{"compound": "AuAgIn2", "space_group": "P3m1", "method": "PBEsol", "remark": "doubtful: the cell's symmetry or starting geometry may have kept it from a lower structure", "volume [Å³/atom]": 21}
{"compound": "L12 AgCu3", "space_group": "Pm-3m", "method": "WC", "volume [Å³/atom]": 13}
{"compound": "trippkeite copper(II) metaarsenite", "system": "(110) plane strained biaxially by +0.75%", "method": "rev-vdW-DF2", "volume [Å³/atom]": 15, "experiment": "unstrained CuAs2O4 (P42/mbc): volume 14.65 Å³/atom (diffraction)"}
{"compound": "Pt2ZnGe2", "space_group": "P-3m1", "system": "at 6 GPa", "method": "PET-MAD-S 1.6 (machine-learned potential)", "volume [Å³/atom]": 16}